Computed values

| formula | space group | case | measured | method | remark | volume [Å³ per atom] |
|---|---|---|---|---|---|---|
| V3Se4 | P-1 | +2.25% uniaxial strain along [100] | unstrained V3Se4 (C2/m): volume = 18.24 Å³/atom (diffraction) | PBEsol | - | 17.2 |
| C18H8N4O2 | C2/m | at 1 GPa | C18H8N4O2 (C2/m) at ambient pressure: volume = 10.04 Å³/atom (296 K, diffraction) | rVV10 | - | 9.1 |
| Zn3SSeTe | Imm2 | - | - | BLYP+D3(BJ) | - | 23.8 |
| Na2HgSnS2Te2 | Fmm2 | - | - | r2SCAN | - | 32.4 |
| Ca3PbH2 | Cmcm, #63 | - | volume = 22.45 Å³/atom (296 K, diffraction) | PBEsol | - | 21.6 |
| Na2OsCl6 | R-3, #148 | -0.5% isotropic strain within the (0001) plane | - | r2SCAN+rVV10 | doubtful | 23.3 |
| rock salt ZrS | Fm-3m, #225 | - | ZrS (P4/nmm): volume = 19.88 Å³/atom (diffraction) | r2SCAN+rVV10 | - | 17.7 |
| C10H8Br2Fe | P21, #4 | at a pressure of 2 GPa | C10H8Br2Fe (P21) at ambient pressure: volume = 11.53 Å³/atom (100 K, diffraction) | HSE06+D3(BJ) | - | 10.1 |